Calculations on S5V2 (space group P2_1/m) with DFT-LDA (remark: doubtful: it includes the strain energy of another functional's geometry) yield a ΔHf of -0.66 eV atom⁻¹.
With HSE06 hybrid DFT, we obtain for GeSc3Te2 (space group P-3m1) (remark: doubtful: it includes the strain energy of another functional's geometry) a ΔHf of -1.22 eV atom⁻¹.
With HSE06 hybrid DFT, we obtain for SrRhFeB2 (space group I-4m2) (remark: doubtful: a missing or small moment may come from starting with too little spin, or none) a ΔHf of -0.12 eV atom⁻¹.
With r2SCAN meta-GGA, we obtain for BiHgInSe (space group R3m) a ΔHf of -0.17 eV atom⁻¹.
Calculations on Al2Cr (space group P6/mmm) with DFT-LDA yield a ΔHf of 0.06 eV atom⁻¹.
Calculations on SrCaNI (space group P63mc) with PET-OMAD-S (machine-learned potential) yield a ΔHf of -1.29 eV atom⁻¹.
Calculations on AlC2CsO6 (space group R-3) with DFT-LDA (remark: doubtful: it includes the strain energy of another functional's geometry) yield a ΔHf of -2.24 eV atom⁻¹.
Calculations on LaMg3 (space group P63/mmc) with r2SCAN meta-GGA yield a ΔHf of -0.09 eV atom⁻¹. Measurements on LaMg3 (Fm-3m) find a formation enthalpy of -12.9 kcal/mol (298 K).
Calculations on CoSc2 (space group I4/mcm) with SevenNet-0 (machine-learned potential) yield a ΔHf of -0.31 eV atom⁻¹. Experimentally, it has a formation enthalpy of -80.2 kJ/mol (give or take 0.02, by direct synthesis calorimetry).
With HSE06 hybrid DFT, we obtain for Al2CuPt (space group Cmmm) a ΔHf of -0.71 eV atom⁻¹.
With DFT (PBEsol), we obtain for As2In4PSb (space group R3m) a ΔHf of -0.13 eV atom⁻¹.
Calculations on LiSe8 (space group C2/m) with HSE06+D3(BJ) yield a ΔHf of -0.03 eV atom⁻¹.
With mBEEF, we obtain for NbO3Sr (space group R-3c) (remark: doubtful: it includes the strain energy of another functional's geometry) a ΔHf of -3.07 eV atom⁻¹.
With HSE06 hybrid DFT, we obtain for N4NbTa3 (space group P-6m2) (remark: doubtful: it includes the strain energy of another functional's geometry) a ΔHf of -1.29 eV atom⁻¹.
Calculations on AlHfIrRu (space group F-43m) with AM05 (remark: doubtful: it includes the strain energy of another functional's geometry) yield a ΔHf of -0.92 eV atom⁻¹.
With r2SCAN meta-GGA, we obtain for AlO7ScSi2 (space group C2) a ΔHf of -3.27 eV atom⁻¹.
With DFT (PBEsol), we obtain for CGe2Pb2Zr (space group I-4m2) a ΔHf of 0.74 eV atom⁻¹.
Calculations on AsBrCdS2 (space group C2/m) with vdW-DF yield a ΔHf of -0.70 eV atom⁻¹.
With PET-OMAD-S (machine-learned potential), we obtain for Hg2MgS3 (space group Cmc2_1) a ΔHf of -0.60 eV atom⁻¹.
Calculations on CuLa3 (space group P4/mmm) with HSE06 hybrid DFT (remark: doubtful: it includes the strain energy of another functional's geometry) yield a ΔHf of -0.05 eV atom⁻¹.
With OFR2, we obtain for AlB2-type HfB2 (space group P6/mmm) a ΔHf of -1.05 eV atom⁻¹. Experiment gives it a formation enthalpy of -80 kcal/mol (298 K).
Calculations on AgCa2Mg3 (space group R-3m) with optPBE-vdW yield a ΔHf of -0.20 eV atom⁻¹.
With HSE06 hybrid DFT, we obtain for Y3AuAg2 (space group P-3m1) a ΔHf of -0.54 eV atom⁻¹.
With r²SCAN+SOC, we obtain for ZrPdCuSn (space group F-43m) a ΔHf of -0.49 eV atom⁻¹.